- triclinic C10H22MnN4O16P4 (space group P-1): rVV10 largest spin moment on one atom 4.326 μB
- monoclinic C14H24N2NiO15P4 (space group C2/c): DFT-r2SCAN largest spin moment on one atom 1.685 μB
- cubic BiFePb2O6 (space group Fm-3m): LAK largest spin moment on one atom 4.120 μB
- hexagonal PuNaCO5 (space group P6_3/mmc), +2.4% (11-20) biaxial strain: DFT-HSE06 largest spin moment on one atom 2.433 μB
- YV2O6 (space group P-31m): DFT-PBEsol largest spin moment on one atom 0.552 μB
- 1T-VTe2 (space group P-3m1), +1% uniaxial strain along [0001]: HSEsol largest spin moment on one atom 1.792 μB
- rhombohedral MnTiO3 (space group R3c), pressure: 5 GPa: DFT-PBEsol largest spin moment on one atom 4.008 μB; vs expt.: MnTiO3 (R3c) at ambient pressure: ordered moment = 3.9 μB (for Mn, at 2 K, by neutron diffraction)
- rhombohedral KGdSe2 (space group R-3m): WC largest spin moment on one atom 6.929 μB
- Mg2MnPN4 (space group Fmm2): WC largest spin moment on one atom 3.513 μB
- CrNi3Al2 (space group Cmmm), spins up-up-down: OFR2 largest spin moment on one atom 2.773 μB
- CrPd2O6 (space group C2/m), spins ferromagnetic: DFT-HSE06 (remark: doubtful: the run may have ended in a false, metastable or unconverged electronic or spin state) largest spin moment on one atom 2.316 μB
- monoclinic Mn3MgSeSTe2 (space group Cm), at the lattice parameters of MgCd3SeSTe2: BLYP largest spin moment on one atom 4.716 μB
- monoclinic VNbTi2O8 (space group P2/m), +1.5% biaxial strain parallel to (001), zero out-of-plane strain: DFT-HSE06 largest spin moment on one atom 1.829 μB
- monoclinic MnCu2SiS3Se (space group Cm): r²SCAN0 largest spin moment on one atom 4.529 μB
- tetragonal IrBaRb2O4 (space group P-4m2): DFT-r2SCAN largest spin moment on one atom 1.675 μB
- MnNiTe2O8 (space group P-3m1), on the lattice of MnNiSe2O8: mTASK largest spin moment on one atom 4.690 μB
- orthorhombic HMnOCl (space group Cmc2_1): DFT-r2SCAN largest spin moment on one atom 4.543 μB
- tetragonal InCr2Hf (space group P4/mmm): OFR2 (remark: not the ground state) largest spin moment on one atom 2.499 μB
- monoclinic PtVTiS6 (space group Cm): BEEF-vdW largest spin moment on one atom 1.042 μB
- monoclinic C2CuN2Se2 (space group C2/m), pressure: 2 GPa: HSE03 (remark: doubtful) largest spin moment on one atom 0.364 μB
- rhombohedral InRuF6 (space group R-3m): rev-vdW-DF2 (remark: not the ground state) largest spin moment on one atom 1.998 μB
- rhombohedral CuMnS2 (space group R-3m), at the lattice parameters of MnPdS2: DFT-HSE06 largest spin moment on one atom 2.105 μB
- rhombohedral IrHgF6 (space group R-3): r²SCAN+D3(BJ) largest spin moment on one atom 0.599 μB
- Fe3N8 (space group R-3m), spins 120° order: DFT-PBEsol largest spin moment on one atom 0.897 μB, energy relative to the parallel start 57.68 meV per Fe atom, density of states within about 0.4 eV of the Fermi level 0.783 states/eV per atom
- monoclinic GaFeInF6 (space group C2), parallel magnetic moments: WC largest spin moment on one atom 3.635 μB
- cubic AlCoMn2 (space group F-43m), -1.5% (110) biaxial strain: DFT-PBEsol (remark: doubtful) largest spin moment on one atom 2.327 μB, energy relative to the unstrained cell 7.076 meV/atom, mean in-plane stress, positive in tension -6.808 GPa
- orthorhombic VOF2 (space group Imm2), 90° spin spiral: DFT (LDA) largest spin moment on one atom 0.996 μB, energy relative to the parallel start -0.507 meV per V atom
- monoclinic VZrS3Se (space group Pm): HISS (remark: doubtful: the run may have ended in a false, metastable or unconverged electronic or spin state) largest spin moment on one atom 1.715 μB
- trigonal Co2Ir2Ru (space group P-3m1), 120° spin spiral: vdW-DF2 largest spin moment on one atom 1.231 μB, energy relative to the parallel start 198.9 meV per Co atom
- Sc2MnVO6 (space group R3): DFT-r2SCAN largest spin moment on one atom 4.004 μB
- CsTiSe2 (space group C2/c), -3% biaxial strain in the (100) plane: B3LYP largest spin moment on one atom 0.886 μB
- cubic MnNaKH6 (space group F-43m): TASK largest spin moment on one atom 3.379 μB